Q: What does r2SCAN give for tetragonal Ba2SrCaAg [#123]?
A: The resistivity times mean free path, ρλ (along c) is 39.10 10⁻¹⁶ Ω m².

Task: estimate the r2SCAN result for tetragonal ordered Ta0.5Nb0.5CoSi [#115] (biaxially strained by +0.75% in the (001) plane).
Answer: lowest optical phonon at the zone centre (negative if imaginary) 147.2 cm⁻¹, mean electronic relative permittivity 19.20 and long-wavelength refractive index (mean over directions) 4.382

Task: estimate the LDA result for tetragonal ordered Ga0.8Al0.2Sb0.8As0.2 [#119].
Answer: shear modulus (Hill average) 35.31 GPa, Young's modulus (Hill average) 88.22 GPa, elastic constant C11 112.3 GPa, elastic constant C12 21.72 GPa and elastic constant C13 42.22 GPa

Q: What does PBEsol+SOC give for rhombohedral HfMn3CuZn [#160]?
A: The density of states within about 0.4 eV of the Fermi level is 0.996 states/eV per atom.

Q: What does BLYP give for cubic ZrRu2Si [#225] (under uniaxial strain of -1% in the [001] direction)?
A: The calculated band gap is 0.00 eV.

Q: What does r2SCAN+SOC give for Au2AgNiIn2 [C2] (+3% biaxial strain in the (010) plane, other dimensions held)?
A: The calculated band gap is 0.00 eV.

Task: estimate the PBEsol result for gamma-trisilicon tetranitride (remark: without LO-TO splitting).
Answer: highest zone-center phonon 955 cm⁻¹
Experimentally, Si3N4 (beta, P63/m) has a highest zone-centre phonon of 1045 cm⁻¹ (ceramic, 300 K, micro-Raman).

Task: estimate the TASK result for C11b TaNi2.
Answer: density of states within about 0.4 eV of the Fermi level 0.387 states/eV per atom